Calculated properties

According to LDA, Si (I-43m, No. 217) has a calculated band gap E_g of 1.22 eV. Measurements on Si (cubic, Fd-3m) find a band gap of 1.11 eV. According to LDA, AlSb (R-3m, No. 166) (at 8 GPa) (remark: without LO-TO splitting) has a highest phonon wavenumber at q = 0 (without LO–TO splitting) of 232 1/cm. Experiment gives AlSb (F-43m) at ambient pressure a highest zone-centre phonon of 319 cm⁻¹ (infrared reststrahlen reflectivity). At the MACE-MPA-0 (machine-learned potential) level, ordered CuIn0.5Ga0.5O2 (P-3m1, No. 164) shows a Hill-averaged shear modulus G_H of 43.81 GPa, a VRH-averaged elastic modulus E of 118.1 GPa, a second-order elastic constant C11 of 176.9 GPa, a second-order elastic constant C12 of 83.61 GPa, a second-order elastic constant C13 of 87.23 GPa and a second-order elastic constant C33 of 336.9 GPa. At the r2SCAN level, Y2Sc3N5 (C2/m, No. 12) (+3% biaxial strain in the (100) plane) shows a largest N–ligand distance in the first coordination shell of 2.467 Å and a perpendicular strain ε_⊥ along the (100) normal of -1.296 %. According to SevenNet-l3i5 (machine-learned potential), ordered Hf0.5Zr0.5ReSi (P-62m, No. 189) has a formation enthalpy of -0.78 eV atom⁻¹. At the PBEsol level, berlinite (AlPO4) (+3% uniaxial strain along [11-20], other dimensions held) shows an average electron effective mass of 0.52 m_0. According to PET-OMat-S (machine-learned potential), ZnGeN2 (R-3m, No. 166) (remark: without LO-TO splitting) has a highest phonon wavenumber at q = 0 (without LO–TO splitting) of 594 1/cm. When ZnGeN2 (Pna21) is measured, the highest zone-centre phonon is 785.9 cm⁻¹ (single crystal, polarized micro-Raman). According to PET-OMAD-S (machine-learned potential), Cd3SeTe2 (Cm, No. 8) (Cm order with 44% unlike pairs) has an energy difference ΔE with respect to the Cm arrangement having 39% dissimilar-atom pairs of 2.847 meV/atom. At the PBEsol level, Ga7AlN2As6 (R3) shows a formation enthalpy of -0.21 eV atom⁻¹. At the HSE06@PBE level, ordered ZnSe0.5Te0.5 (R3m, No. 160) (+1.5% biaxial strain in the (0001) plane) shows a calculated lowest direct band-gap energy E_dir of 1.394 eV. Experimentally, unstrained ZnSe0.5Te0.5 (alloy, F-43m) has a band gap of 2.12 eV. According to PET-MAD-S 1.6+D3(BJ) (machine-learned potential), ordered Mo0.5W0.5S2 (P-6m2, No. 187) (+1% biaxial strain in the (0001) plane) has an E_strained − E_unstrained of 3.478 meV/atom and a direction-averaged in-plane stress σ_ip (positive for tension) of 3.047 GPa. At the HSE06@PBE level, RbLaSn2O6 (I-42m, No. 121) shows a calculated band gap E_g of 3.14 eV. At the GFN1-xTB (tight binding) level, a free-standing 2D crystal of ZrSe2 (+2.4% uniaxial strain along a shortest lattice vector) (remark: without LO-TO splitting) shows a highest phonon wavenumber at q = 0 (without LO–TO splitting) of 203 1/cm. At the GW (G0W0 from PBE) level, cubic ZrO2 (Fm-3m) shows a calculated lowest direct band-gap energy E_dir of 5.200 eV. Experimentally, ZrO2 (monoclinic, P21/c) has a smallest direct gap of 5.3 eV (electron energy loss spectroscopy). At the WC level, FeCo2Ni (P4mm, No. 99) shows a density of electronic states g(E) within roughly 0.2 eV on either side of the Fermi level of 0.862 states/eV per atom, a mean carrier speed at the Fermi energy of 3.306 10⁵ m/s, a spin polarization near E_F of -57.07 % and a largest atomic spin magnetic moment of 2.576 μ_B. According to PW91, SnSi2 (I4/mmm) has a formation enthalpy of 0.42 eV atom⁻¹. At the PBE level, MnCoPtNi (Pmmm, No. 47) (remark: doubtful) shows a volume per atom of 12.7 Å³ per atom. According to PBE0@PBE, ordered GaSe0.875S0.125 (P3m1, No. 156) (at 1 GPa) has a calculated band gap E_g of 2.15 eV. At the HSE06@PBE level, GeZrO3 (I4/m, No. 87) (at 1.5 GPa) shows a calculated band gap E_g of 2.80 eV. According to r2SCAN, ZnTe (F-43m) (remark: without LO-TO splitting) has a highest phonon wavenumber at q = 0 (without LO–TO splitting) of 176 1/cm. Experiment gives it a highest zone-centre phonon of 177 cm⁻¹ (zinc blende, single crystal, 300 K, off-resonance Raman). At the HSE06@PBE level, ZrSnSe4 (I-4, No. 82) shows a calculated band gap E_g of 1.68 eV. At the PBEsol level, Ni2GeNb (Pmmn, No. 59) shows a volume per atom of 13.3 Å³ per atom. According to PBEsol, smithsonite (ZnCO3) (R-3c, No. 167) (at 10 GPa) (remark: without LO-TO splitting) has a highest phonon wavenumber at q = 0 (without LO–TO splitting) of 1450 1/cm. Experimentally, ZnCO3 (R-3c) at ambient pressure has a highest zone-centre phonon of 1408 cm⁻¹ (powder, Raman). According to vdW-DF-C09, AgBiSe2 (P3m1) (on the lattice of AuBiSe2) has a density of electronic states g(E) within roughly 0.2 eV on either side of the Fermi level of 0.135 states/eV per atom. According to SevenNet-l3i5 (machine-learned potential), W2MoTaN4 (P3m1, No. 156) has a volume per atom of 10.5 Å³ per atom. At the PET-OMAD-S (machine-learned potential) level, Al5InAsSb5 (Cm, No. 8) shows a Hill-averaged shear modulus G_H of 26.28 GPa, a VRH-averaged elastic modulus E of 67.25 GPa, a polycrystalline Poisson's ratio ν (Hill average) of 0.280, a theoretical Vickers hardness (H_v, empirical model) of 3.968 GPa, a polycrystalline longitudinal sound velocity of 4.375 km s⁻¹ and a polycrystalline transverse sound velocity of 2.420 km s⁻¹. At the PBE level, B2 ScAg shows a second-order elastic constant C44 of 43.20 GPa, a polycrystalline Poisson's ratio ν (Hill average) of 0.345, a polycrystalline longitudinal sound velocity of 4.364 km s⁻¹, a polycrystalline transverse sound velocity of 2.125 km s⁻¹ and an elastic Debye temperature θ_D of 260.5 K. At the PW91 level, w-BN (P63mc) shows a calculated band gap E_g of 5.27 eV. Experimentally, BN (hexagonal (α-BN), P63/mmc) has a band gap of 6.0 eV (approximate). At the LDA level, Ga3P2As (P3m1) (+0.75% uniaxial strain along [0001]) shows an E_strained − E_unstrained of 0.562 meV/atom and a uniaxial stress (tension positive) of 1.184 GPa. According to LDA, Au3Cd (Fm-3m, No. 225) has a density of electronic states g(E) within roughly 0.2 eV on either side of the Fermi level of 0.280 states/eV per atom. According to PW91, fluorite-type NiSi2 (at 6 GPa) has a density of electronic states g(E) within roughly 0.2 eV on either side of the Fermi level of 0.293 states/eV per atom and a mean carrier speed at the Fermi energy of 6.674 10⁵ m/s. At the rVV10 level, SnS2 (Ibam, No. 72) (remark: without LO-TO splitting) shows a highest phonon wavenumber at q = 0 (without LO–TO splitting) of 368 1/cm. In the lab, SnS2 (P-3m1) shows a highest zone-centre phonon of 339 cm⁻¹ (single crystal, room-temperature far-infrared reflectivity).